tetragonal GaAg2SrGe (I4mm, no. 107), neutral silver vacancy, 25-atom simulation cell, with respect to the elemental phases | DFT-r2SCAN | defect formation energy: 0.92 eV
monoclinic Al6Ni3NbTa2 (Cm, no. 8) | HISS | density of states within about 0.4 eV of the Fermi level: 0.428 states/eV per atom
rhombohedral Ag6AsPS6 (R3, no. 146) | DFT (LDA) | calculated band gap: 1.01 eV
Mg3Zn5S5Se3 (Pm) | DFT-r2SCAN | lattice constant a: 6.866 Å | lattice constant b: 3.957 Å | lattice constant c: 12.92 Å
Mg3ZnO4 (Cm) | DFT-HSE06 | shortest distance between two atoms: 1.964 Å
Pb3SnSe4 (C2/m), (010) surface, 10.7 Å film | DFT-HSE06 | electron affinity: 4.25 eV
Y5Rh2Pt (Fmmm), neutral Y vacancy (4-fold site), 32-atom cell, from the pure elements | DFT-HSE06 (remark: doubtful: it includes the strain energy of another functional's geometry) | defect formation energy: 1.43 eV
trigonal PdRh2Mg6 (P-3m1, no. 164), zinc substituting for magnesium (next to 3 Mg, 1 Pd and 3 Rh), 1 of 24 replaced | optB88-vdW (remark: doubtful: it includes the strain energy of another functional's geometry) | substitution energy: -0.07 eV
tetragonal ZrBaO3 (I4/mcm, no. 140) | CHGNet 0.3.0 (machine-learned potential) (remark: doubtful) | shear modulus (Hill average): 70.84 GPa | Young's modulus (Hill average): 184.0 GPa | elastic constant C11: 244.1 GPa | elastic constant C12: 135.3 GPa | elastic constant C13: 82.65 GPa | elastic constant C33: 282.1 GPa; vs experiment: ZrBaO3 (Pm-3m): shear modulus 103 GPa, Young's modulus 240.5 GPa (polycrystal, 96% dense, 298 K)
orthorhombic Ti4Zr3As4 (Immm, no. 71), neutral zirconium vacancy (11-fold site), 33 atoms per supercell | DFT-HSE06 | density of states within about 0.4 eV of the Fermi level: 0.479 states/eV per atom
tetragonal PbFAt (P4/nmm, no. 129) | rSCAN (remark: doubtful: it includes the strain energy of another functional's geometry) | energy of formation: -1.76 eV/atom
monoclinic InK2CsF4 (Cm, no. 8) | PET-MAD-S 1.6+D3(BJ) (machine-learned potential) | shear modulus (Hill average): 8.12 GPa | Young's modulus (Hill average): 21.60 GPa | highest zone-centre vibration of the computed cell: 298.4 cm⁻¹ | energy of mixing from Cs3InF4 and K3InF4 in the R3m structure: 36.31 meV/atom | Poisson's ratio (Hill average): 0.330 | longitudinal speed of sound in a polycrystal: 2.908 km/s